Calculated properties

AgC2O2 in C2/m | DFT-r2SCAN | V/N: 13.0 Å³/atom
NaMgBi in P-62m | DFT-r2SCAN | V/N: 27.6 Å³/atom
NbO2I in P21/m | optB86b-vdW | V/N: 19.4 Å³/atom
NaZn2InTe4 in I-42m | r2SCAN+rVV10 | V/N: 32.4 Å³/atom
Li2Sn5 in P4/mbm | r2SCAN+rVV10 | V/N: 23.1 Å³/atom [experiment: volume 23.56 Å³/atom (diffraction)]
KCuIn2S4 in I-4 | DFT-r2SCAN | V/N: 25.5 Å³/atom
AgAuPb3Bi in C2 | DFT-r2SCAN | V/N: 26.4 Å³/atom
KVWO6 in Cc | DFT-PBEsol | V/N: 14.6 Å³/atom
Mg2Si in Fm-3m | r2SCAN+rVV10 | V/N: 21.1 Å³/atom [experiment: volume 21.22 Å³/atom (diffraction)]
Li3MgPd2Ge2 in P-4m2 | DFT-r2SCAN | V/N: 14.3 Å³/atom
PbSnS2 in P21/m | r2SCAN+rVV10 | V/N: 25.3 Å³/atom
Si2PF11 in Cm | r2SCAN+rVV10 | V/N: 15.4 Å³/atom
BaSnI4 in P2/c | r2SCAN+rVV10 | V/N: 43.7 Å³/atom
BaTa2O3(AsO4)2 in R32 | DFT-r2SCAN | V/N: 14.6 Å³/atom
AgCd2NbF6 in R-3 | vdW-DF3-opt2 | V/N: 15.6 Å³/atom
CaNbO3(OH) in Cm | DFT-r2SCAN | V/N: 12.7 Å³/atom